Computed values

Q: What does DFT-r2SCAN give for Ga4AsPSb2 [I-4] (+0.5% uniaxial strain along [100])?
A: The theoretical smallest direct gap is 0.885 eV.

Task: estimate the DFT-HSE06 result for BeMgCd₂Te₄ [P4̄2m, tetragonal] (+1.6% (001) biaxial strain).
Answer: theoretical smallest direct gap 2.318 eV

Q: What does GAM give for Mg3Zn3S2Te3Se [Cm] (-2% uniaxial strain along [010])?
A: The theoretical smallest direct gap is 1.343 eV.

Task: estimate the LDA (VWN) result for Th3P4-type hafnium(IV) nitride.
Answer: theoretical smallest direct gap 0.888 eV
Experiment gives it a band gap of 2.05 eV (soft X-ray absorption and emission spectroscopy).

Q: What does GW (G0W0 from HSE06) give for Au₂BrI [P4̄2₁m, tetragonal] (uniaxially strained by -0.5% along [110])?
A: The theoretical smallest direct gap is 2.793 eV.

Q: What does DFT-r2SCAN give for CuCdAlS₃ [Cm, monoclinic] ((001) plane strained biaxially by +2%, remaining dimensions unchanged)?
A: The theoretical smallest direct gap is 0.929 eV.

Q: What does vdW-DF3-opt2 give for In₂Al₅P₃As₄ [R3m, rhombohedral]?
A: The theoretical smallest direct gap is 0.881 eV.

Q: What does DFT-PBEsol give for lithium hydride (LiH) [R3m, rhombohedral] (-3% (0001) biaxial strain)?
A: The theoretical smallest direct gap is 3.052 eV.